Benchmark for D022-TiGa3 (I4/mmm)

Band gap
- calculated, r²SCAN: 0.00 eV
- calculated, PBEsol: 0.00 eV
- calculated, WC: 0.00 eV
- calculated, revPBE: 0.00 eV
- calculated, LAK: 0.00 eV
- calculated, PBE: 0.00 eV
- calculated, AM05: 0.00 eV
- calculated, PW91: 0.00 eV
- calculated, LDA: 0.00 eV
- calculated, PBE+rVV10L: 0.00 eV
- calculated, rev-vdW-DF2: 0.00 eV
- calculated, PBE+SOC: 0.00 eV
- calculated, RPBE: 0.00 eV
- calculated, r2SCAN+rVV10: 0.00 eV
- measured: 0 eV (tetragonal, a metal, no gap)

Lattice constant a
- calculated, PBEsol: 3.746 Å
- calculated, PBE: 3.803 Å
- measured: 3.789 Å (D022)
- measured: 3.795 Å (diffraction)
- measured: 3.79 Å (TiAl3 type (DO22))

Lattice constant c
- calculated, PBEsol: 8.677 Å
- calculated, PBE: 8.818 Å
- measured: 8.734 Å (D022)

Volume
- calculated, r2SCAN+rVV10: 15.28 Å³/atom
- calculated, PET-MAD-S 1.6 (machine-learned potential): 15.44 Å³/atom
- calculated, PET-OMAD-S (machine-learned potential): 15.22 Å³/atom
- calculated, SevenNet-l3i5 (machine-learned potential): 15.95 Å³/atom
- calculated, PET-OMat-S (machine-learned potential): 15.9 Å³/atom
- calculated, optB88-vdW: 16.18 Å³/atom
- calculated, CHGNet 0.3.0 (machine-learned potential): 16 Å³/atom
- calculated, rev-vdW-DF2: 15.59 Å³/atom
- calculated, MACE-MPA-0 (machine-learned potential): 15.61 Å³/atom
- calculated, PBE: 15.93 Å³/atom
- calculated, PBE+SOC: 15.92 Å³/atom
- calculated, PBEsol: 15.21 Å³/atom
- calculated, r²SCAN: 15.44 Å³/atom
- calculated, LDA: 14.74 Å³/atom
- measured: 15.67 Å³/atom (diffraction)